palladium diphosphide (PdP2) (No. 15) by PBE0 => calculated minimum vertical band gap 1.910 eV
LiCuIn2Se4 (I-4), -0.5% biaxial strain in the (001) plane by MS2 => calculated minimum vertical band gap 0.746 eV; vs lab value: unstrained LiCuIn2Se4 (alloy, I-42d): band gap = 1.5 eV
B1 calcium selenide by rev-vdW-DF2 => calculated minimum vertical band gap 2.908 eV; vs lab value: smallest direct gap = 4.9 eV (NaCl structure, 2 K, at X)
PbMgSeTe (No. 160) by HSE03 => calculated minimum vertical band gap 1.304 eV
PtPdSe2S2, sheet, ε_biax = +1.6% in plane by HSE06 => calculated minimum vertical band gap 2.252 eV
ScY2AlO6 (No. 146) by HSE03 => calculated minimum vertical band gap 6.015 eV
beta-Zr2N2S by HSE06@PBE => calculated minimum vertical band gap 2.792 eV
SnCl4 (P2/c), +1.6% biaxial strain in the (001) plane by HSE06@PBE => calculated minimum vertical band gap 3.777 eV